We ran HSEsol on a zincblende AlP(110) slab (space group F4̄3m) (film 3.9 angstroms in thickness) and found that its theoretical min. direct gap is 3.195 eV. Experimentally, bulk AlP (F-43m) has a smallest direct gap of 3.62 eV (experimental value from Madelung's handbook). We ran PET-OMat-S (machine-learned potential) on Cd2SeS (space group Pmn21) and found that its volume is 28.0 Å3/atom. When ordered AlAs₀.₂₅P₀.₇₅ (space group Pm) is calculated with GGA-PBE, the volume is 22.2 Å3/atom. When a MgCdSSe(112̄0) slab (space group R3m) (film 8.4 angstroms in thickness) is calculated with HSE06@PBE, the theoretical E_gap is 3.03 eV. When a neutral Nb vacancy defect in ordered Ta₀.₇₅Nb₀.₂₅C (space group P6̄m2) (32-atom cell, chemical potentials of the pure elements) is calculated with MS2 (remark: doubtful: it includes the strain energy of another functional's geometry), the formation energy is 4.16 eV. We ran optB88-vdW on Bi₂ZrSr (space group R3̄m) and found that its theoretical E_gap is 0.00 eV. When a γ-AlTi(110) slab (film 6.0 angstroms in thickness) is calculated with DFT-LDA (remark: doubtful: it includes the strain energy of another functional's geometry), the γ_surf is 2.01 J m⁻². We ran WC on AuPd (space group R3̄m) (remark: doubtful) and found that its DOS near EF (about ±0.4 eV) is 0.641 states/eV per atom.